First-principles data

crystal, space group, system, method, theoretical band gap [eV], experimental value
GaSc3O6, R3, -, PBE, 4.46, -
Li6AsO5Cl, F-43m, +1.5% biaxial strain in the (001) plane, PBE, 3.78, -
Cd3Cu5, Pmm2, on the lattice of Cd3Zn5, PBE+D3(BJ), 0.00, -
LiZnF3, Cmcm, pressurized to 16 GPa, PBE0@PBE, 8.13, -
3R-MoSSe, R3m, +3% uniaxial deformation along [11-20], SCAN, 0.76, "MoSSe (P3m1): optical gap 1.68 eV (film, 1 layer, photoluminescence)"
Hf3TiS8, P-3m1, -, HSE06, 1.20, -
TaNbO5, Immm, pressurized to 4.5 GPa, LDA, 1.76, -
strontium dichloride (SrCl2), Pnnm, -, r2SCAN, 6.06, SrCl2 (Fm-3m): band gap 7.5 eV